When Te2Bi2S (R-3m) is measured, the band gap is 0.22 eV (polycrystal, from the Seebeck coefficient against temperature). According to HISS+SOC, tetradymite Te2Bi2S has a calculated smallest direct gap of 0.180 eV. According to hybrid DFT (HSE06), cubic perovskite CsYbCl3 (Pm-3m) has a calculated smallest direct gap of 3.003 eV. According to GW (G₀W₀@r2SCAN), In2Al3GaAs4P2 (Cm) (at 2 GPa) has a calculated smallest direct gap of 1.570 eV. According to hybrid DFT (HSE06), CsKGeCl6 (F-43m) has a calculated smallest direct gap of 3.618 eV.